Simulation summary

compound	symmetry	case	functional	remark	result	lab value
BaPdPt2O6	Cmmm	-	PBEsol+DMFT	-	largest lasting moment of a d shell in the paramagnet 0.000 μB; largest instantaneous moment of a d shell 0.851 μB	-
Sn2Se3S	C2	-	r²SCAN	-	volume 31.7 Å³ per atom	-
CdSn3Se4	P4/mmm	[100], [001] shear strain component = +1.5%	BEEF-vdW	-	density of states within about 0.2 eV of the Fermi level 0.088 states/eV per atom; energy relative to the unstrained cell 0.322 meV/atom; shear stress 0.249 GPa	-
Ti2MoGa2	C2/m	-	GGA-PBEsol	-	lowest optical phonon at the zone centre (negative if imaginary) 101.3 cm⁻¹; electron-phonon coupling constant λ 0.507; electrons' mean free path at 300 K 3.738 nm	-
Ag2Cu3	C2/m	-	HSE	without LO-TO splitting	highest zone-center phonon 183 cm⁻¹	-
t-lanthanum orthovanadate	-	-	GGA-PBEsol	-	bulk modulus 116 GPa	LaVO4 (I41/amd): bulk modulus 93 GPa (nanostructure, high-pressure XRD)
KAgZnSeS	P-1	-	WC	-	volume 24.6 Å³ per atom	-
C2CuN2S2	P2_1/c	-	rVV10	-	volume 17.7 Å³ per atom	C2CuN2S2 (P-1): volume 17.25 Å³/atom (300 K, diffraction)
ZrGe5Ta2C2	I4/mmm	-	HSE	-	formation energy 0.86 eV per atom	-
Au2AgZn	P4/mmm	12 GPa	HISS	-	lowest optical phonon at the zone centre (negative if imaginary) 80.14 cm⁻¹	-
LaScMo10	I4/mmm	-	optB88-vdW	doubtful: it includes the strain energy of another functional's geometry	formation energy 0.15 eV per atom	-
MgZnTe2	R3m	biaxially strained by +1.5% in the (0001) plane, cell otherwise fixed	GGA-PBEsol	-	energy relative to the unstrained cell 3.392 meV/atom; mean in-plane stress, positive in tension 1.376 GPa	-
CuPS4	P-1	-	r2SCAN+D4	doubtful	electron effective mass 1.53 electron masses	-
Hf3TiGe2	Fmm2	-	GGA-PBEsol	-	volume 18.1 Å³ per atom	-
ZrSnSeTe3	P3m1	-	r2SCAN+rVV10	-	theoretical band gap 0.00 eV	-
tungsten triselenide	Im-3	biaxially strained by -3% in the (001) plane, cell otherwise fixed	GFN1-xTB (tight binding)	-	energy relative to the unstrained cell 32.88 meV/atom; mean in-plane stress, positive in tension -9.189 GPa	-
Ag2HgGeS2Se2	C2	-	r²SCAN	-	volume 24.6 Å³ per atom	-
ScAlB2N4	Pm	-	GGA-PBEsol	-	volume 8.8 Å³ per atom	-
BaSrBiBr	R-3m	-	GGA-PBEsol	-	theoretical smallest direct gap 1.732 eV	-
In3GaAlN5	Cm	-	r²SCAN	without LO-TO splitting	highest zone-center phonon 700 cm⁻¹	-
Ga3AlP2As2	P3m1	+2.4% uniaxial strain along [1-100]	r2SCAN50	-	theoretical smallest direct gap 3.841 eV	-
Cs2AuScH6	Cm	-	r²SCAN	without LO-TO splitting	highest zone-center phonon 1969 cm⁻¹	-
MgZnGe2As4	I-4	-	HISS	-	theoretical band gap 1.61 eV	-
LaPtZnAl2	I4mm	-	GGA-PBEsol	-	density of states within about 0.2 eV of the Fermi level 0.581 states/eV per atom; shear modulus (Hill average) 39.23 GPa; Young's modulus (Hill average) 103.8 GPa; elastic constant C11 148.6 GPa; elastic constant C12 57.80 GPa; elastic constant C13 81.69 GPa	-